Simulation summary

| Compound | Space group | Case | Functional | Remark | Result | measured |
|---|---|---|---|---|---|---|
| orthorhombic AuPdSn8 | C222, no. 21 | - | r²SCAN | doubtful: the k-mesh, or the interpolation on it, may be too coarse | electronic density of states near the Fermi level (within about 0.2 eV) 0.367 states/eV per atom | - |
| trigonal CrN3NbTi | P-3m1, no. 164 | P-3m1 ordered phase, 0% dissimilar pairs | PET-OMat-S (machine-learned potential) | - | energy relative to the P3m1 ordering 7.563 meV atom⁻¹ | - |
| monoclinic Al3GaO6 | Pm, no. 6 | - | PBE | - | computed direct band gap 3.148 eV | Al3GaO6 (alloy, R-3c): band gap = 7.88 eV (film, XPS energy-loss onset) |
| orthorhombic O6SbTi2Tl | Amm2, no. 38 | - | PBEsol | doubtful | CBM effective mass 1.43 m₀ | - |
| rhombohedral Fe2Ni3 | R-3m, no. 166 | +1.5% biaxial (0001) strain at constant perpendicular cell length | MACE-MPA-0 (machine-learned potential) | - | E_strained − E_unstrained 6.499 meV atom⁻¹; average of the two in-plane principal stresses (tension taken as positive) 5.837 GPa | - |
| YCl3 | - | sheet, +1.5% biaxial strain in its plane | PBEsol | without LO-TO splitting | ω_max(Γ) 305 cm⁻¹ | - |
| rhombohedral N4Nb2TaZr | R3m, no. 160 | - | PET-MAD-S 1.6 (machine-learned potential) | - | elastic tensor component C44 150.3 GPa; Poisson's ratio (Voigt–Reuss–Hill average) 0.317; polycrystalline longitudinal sound velocity 6.226 km s⁻¹; aggregate shear-wave velocity VS 3.221 km s⁻¹; Debye temperature from elastic wave velocities 480.3 K | - |
| orthorhombic C4Gd2Rh5 | Fmmm, no. 69 | - | PBE+U | - | average volume per atom 13.4 Å^3/atom | - |
| monoclinic GeSb8Si3Sn2 | Pm, no. 6 | - | r²SCAN | - | crystal density 5.138 g/cm^3; average nearest-neighbor distance 2.654 Å; a-axis lattice constant 10.47 Å; lattice parameter b 4.035 Å; unit cell dimension c 10.60 Å; cell angle beta (conventional cell) 98.88 deg | - |
| GaAlAsSb | P3m1 | +2% biaxial strain in the (0001) plane | SCAN | - | computed direct band gap 0.466 eV | - |
| tetragonal HfO6Pb2Sn | P4/mmm, no. 123 | - | r²SCAN | - | average volume per atom 13.8 Å^3/atom | - |
| trigonal Pd2Se2Te4Ti | P3m1, no. 156 | - | PBE+D3(BJ) | - | E_form -0.42 eV/atom | - |
| NaPb | R-3m | - | r²SCAN | - | E_form -0.15 eV/atom | NaPb (I41/acd): formation enthalpy = -45.9 kJ/mol (298 K) |
| tetragonal N3TaV2 | I4/mmm, no. 139 | - | r²SCAN | - | electronic density of states near the Fermi level (within about 0.2 eV) 0.710 states/eV per atom | - |
| D022 Al3Ta | - | - | PBEsol | - | E_form -0.32 eV/atom | formation enthalpy = -26.1 kcal/mol (298 K) |
| orthorhombic Hf3O8W | C222, no. 21 | - | PBEsol | - | average volume per atom 13.4 Å^3/atom | - |
| hexagonal Cr2PSb | P-6m2, no. 187 | in the unit cell of Cr2PAs | LDA | - | electronic density of states near the Fermi level (within about 0.2 eV) 0.613 states/eV per atom; average band velocity magnitude at EF 2.742 10⁵ m/s; spin polarisation of the electronic states near the Fermi level 35.56 %; highest spin magnetic moment among all atomic sites 2.072 μ_B | - |
| rhombohedral Cl12HfWZr2 | R-3m, no. 166 | - | PBEsol | doubtful | electronic density of states near the Fermi level (within about 0.4 eV) 0.435 states/eV per atom | - |
| trigonal Se | - | under biaxial strain of +3% in the (0001) plane | r²SCAN+D3(BJ) | - | unit cell dimension c 4.962 Å; crystal density 4.614 g/cm^3; average nearest-neighbor distance 2.374 Å; minimum first-shell distance around Se 2.374 Å; longest center-to-vertex distance in the Se coordination polyhedron 2.374 Å; out-of-plane strain normal to (0001) -1.207 % | unstrained Se (gray, hexagonal, P3121): a = 4.364, c = 4.959 Å; unstrained Se (metallic, P3121): density = 4.79 g/cm³ (298 K) |
| Mn2Fe2PtNi5 | P4mm | +1% uniaxial strain along [001] | PBEsol | - | electronic density of states near the Fermi level (within about 0.2 eV) 1.006 states/eV per atom; spin polarisation of the electronic states near the Fermi level -43.06 %; highest spin magnetic moment among all atomic sites 3.357 μ_B | - |
| tetragonal As2AuCu3 | P-4m2, no. 115 | - | WC | - | average volume per atom 15.3 Å^3/atom | - |
| 2H-WSe2 | P63/mmc | -0.75% biaxial strain in the (0001) plane | GFN1-xTB (tight binding) | - | CBM effective mass 0.52 m₀ | - |
| hexagonal GaO4RbSi | P63, no. 173 | in the unit cell of RbAlSiO4 | LDA | - | CBM effective mass 0.45 m₀ | - |
| monoclinic Co2GePd2Si3 | Pm, no. 6 | - | revPBE | doubtful: it includes the strain energy of another functional's geometry | E_form -0.41 eV/atom | - |
| TaWSi4 | Cmmm | -0.75% uniaxial strain along [001] | PBEsol | - | longest center-to-vertex distance in the Si coordination polyhedron 2.666 Å; average lateral strain 0.093 % | - |
| orthorhombic AlB7P8 | Pmm2, no. 25 | at 2 gigapascals | r²SCAN+D3(BJ) | - | a-axis lattice constant 3.257 Å; lattice parameter b 13.72 Å; unit cell dimension c 5.733 Å; crystal density 2.271 g/cm^3; average nearest-neighbor distance 1.873 Å; minimum first-shell distance around B 1.724 Å | - |
| hexagonal MoN2Zr | P-6m2, no. 187 | - | PBEsol | - | lowest q = 0 optical phonon frequency ν_opt (minus sign if imaginary) 142.8 cm⁻¹ | - |
| Fe4SeTe3 | P4mm | -4.5% uniaxial strain along [100], other dimensions held | PBE+D3(BJ) | - | net magnetic moment μ 0.99 μ_B/atom | - |
| SnSi2Ge3 | I-4m2 | - | WC | doubtful: it includes the strain energy of another functional's geometry | E_form 0.07 eV/atom | - |
| layered hexagonal AlN | - | ε_[0001] = -2.4%, uniaxial | PBE | doubtful | static k value 14.5 | unstrained AlN (wurtzite, P63mc): static permittivity = 9.14 (average) |
| monoclinic FeNiP | Pm, no. 6 | under biaxial strain of -2% in the (010) plane | PBE | - | computed band gap 0.00 eV | - |
| Ga3SSe2 | - | two-dimensional (2D) nanosheet | r²SCAN | - | average nearest-neighbor distance 2.407 Å; out-of-plane distance between the outermost atoms 4.827 Å; a-axis lattice constant 3.709 Å; lattice parameter b 19.26 Å; average nearest-neighbor distance at the 4-coordinate Ga site 2.425 Å | - |